## ordered Cd₀.₂₅Mg₀.₇₅O (R3̄m)
r2SCAN results
K0: 160 GPa

## ordered Mg₀.₇₅Zn₀.₂₅Se (R3̄m), at 10 GPa
PBEsol results
volume per atom: 18 Å³/atom

## Mg₂Co₃Ga (R3̄m), biaxially strained by +2% in the (0001) plane
HSE06 results
computed electronic band gap: 0.0 eV

## ScCo2Sn (Fm-3m), at 20 GPa
HISS results
remark: doubtful; without LO-TO splitting
top zone-centre optical mode: 324 cm⁻¹

## SnS2 (Fd-3m), +5.4% shear strain between [001] and [110]
r²SCAN+D3(BJ) results
wavenumber of the lowest-lying optical phonon at the Brillouin zone centre (negative if imaginary): 60.12 cm⁻¹
ε∞ (isotropic average): 6.486
zero-frequency electronic refractive index (directional average): 2.547
experiment: unstrained SnS2 (P-3m1): electronic permittivity = 5.7 (along c), refractive index = 2.85 (at 589 nm, middle principal value)

## RhIn (P6₃/mmc), in the unit cell of PdIn
r2SCAN results
remark: doubtful
average electron speed at the Fermi level: 2.395 10⁵ m/s

## BaZnO₂ (barium zinc oxide) (P3₁21)
SevenNet-l3i5 (machine-learned potential) results
ΔEf: -2.0 eV/atom

## MgYNS (P4/mmm)
LAK results
volume per atom: 17 Å³/atom

## MgLaAgAu (R3m)
PET-MAD-S 1.6 (machine-learned potential) results
K0: 68 GPa

## Ir₆SnPb₅ (R32)
PET-OMAD-S (machine-learned potential) results
volume per atom: 20 Å³/atom

## KBiSeTe (R3m)
LDA results
volume per atom: 31 Å³/atom

## Mg3SSe2 (P3m1)
r²SCAN-L results
electron effective mass: 0.25 m0

## Ba3BeN2O (P4/mmm)
LDA results
computed direct band gap: 0.551 eV

## hexagonal diamond elemental silicon
r2SCAN results
a-axis lattice constant: 3.829 angstrom
c lattice constant: 6.336 angstrom
density: 2.319 g/cm³
mean nearest-neighbor separation: 2.351 angstrom
mean Si–neighbor distance (4 nearest neighbors): 2.355 angstrom
experiment: a = 3.8, c = 6.28 Å (δ-Si, α-La type, decompressed from β-Si); Si (Fd-3m): density = 2328 kg/m³, or 2.328 g/cm³ (300 K, n-type)

## LaSeF (lanthanum fluoroselenide) (R3̄m)
PBEsol results
electron effective mass: 0.85 m0

## HgYAuGa (F-43m)
PBEsol results
density of states within about 0.2 eV of the Fermi energy: 0.387 states/eV per atom
GH: 16.55 GPa
Young's modulus (Voigt–Reuss–Hill average): 46.82 GPa
elastic stiffness coefficient c11: 101.6 GPa
elastic stiffness coefficient c12: 85.62 GPa
elastic stiffness coefficient c44: 26.82 GPa

## ordered Mg₀.₂₅Zn₀.₂₅Cd₀.₅Te (Cm)
PBEsol results
volume per atom: 32 Å³/atom

## Sc₂O₂S (scandium oxysulphide) (P3̄m1), biaxially strained by +3% in the (0001) plane
r2SCAN results
energy difference ΔE with respect to the unstrained lattice: 18.73 meV atom⁻¹
mean biaxial stress (tension positive): 7.138 GPa

## ordered Sn₀.₂₅Ge₀.₇₅S₀.₇₅Te₀.₂₅ (Pm)
r²SCAN+rVV10 results
ΔEf: -0.2 eV/atom

## Zr4AgGa (I422), -1.6% uniaxial strain along [100]
PBEsol results
wavenumber of the lowest-lying optical phonon at the Brillouin zone centre (negative if imaginary): 94.22 cm⁻¹

## ordered InP₀.₇₅Sb₀.₂₅ (Amm2), biaxially strained by +1.5% in the (100) plane
SOGGA results
volume per atom: 28 Å³/atom

## As₂CuO₄ (P4/ncc)
mBEEF results
remark: not the ground state; doubtful: it includes the strain energy of another functional's geometry
ΔEf: -1.2 eV/atom

## YLaIrZn (F-43m)
MACE-MPA-0 (machine-learned potential) results
GH: 25.43 GPa
Young's modulus (Voigt–Reuss–Hill average): 69.29 GPa
elastic stiffness coefficient c11: 123.8 GPa
elastic stiffness coefficient c12: 63.89 GPa
elastic stiffness coefficient c44: 22.80 GPa
Poisson's ratio (Voigt–Reuss–Hill average): 0.362

## LaIn₂NC₂ (P3̄m1)
WC results
density of states within about 0.2 eV of the Fermi energy: 0.813 states/eV per atom
GH: 46.55 GPa
Young's modulus (Voigt–Reuss–Hill average): 124.0 GPa
elastic stiffness coefficient c11: 200.8 GPa
elastic stiffness coefficient c12: 85.42 GPa
elastic stiffness coefficient c13: 88.56 GPa